Benchmark for CuWO4 (P-1)

Volume. Calculations give 11.89 Å³/atom with MACE-MPA-0 (machine-learned potential), 11.87 Å³/atom with DFT (PBE), 12.16 Å³/atom with r2SCAN+U, 12.15 Å³/atom with DFT (r2SCAN) and 11.3 Å³/atom with CHGNet 0.3.0+D3(BJ) (machine-learned potential). In the lab it is 11.10 Å³/atom (diffraction) and 11.02 Å³/atom (diffraction).

Néel temperature. Calculations give 15 K with r2SCAN+U. In the lab it is 23 K.

Bulk modulus. Calculations give 84 GPa with DFT (r2SCAN). Experiment gives 139 GPa (triclinic cuproscheelite, high-pressure powder x-ray diffraction).